Simulation summary

| compound | symmetry | system | functional | result | expt. |
|---|---|---|---|---|---|
| laffittite (HgAgAsS3) | - | biaxial ε∥ = -3%, (001) plane | GGA-PBEsol | calculated minimum direct band gap 1.218 eV | unstrained HgAgAsS3 (Cc): band gap = 1.9 eV (powder) |
| SrNdCoO4 | Cmcm | - | PBE+U | average volume per atom 13.2 Å3/atom | - |
| AlN | F-43m | +2% biaxial strain in the (111) plane | HSE | calculated minimum direct band gap 5.236 eV | AlN (F-43m): smallest direct gap = 5.93 eV (film, spectroscopic ellipsometry) |
| Cr3VNi2O8 | Cm | - | PBE+U | ΔEf -2.07 eV atom⁻¹ | - |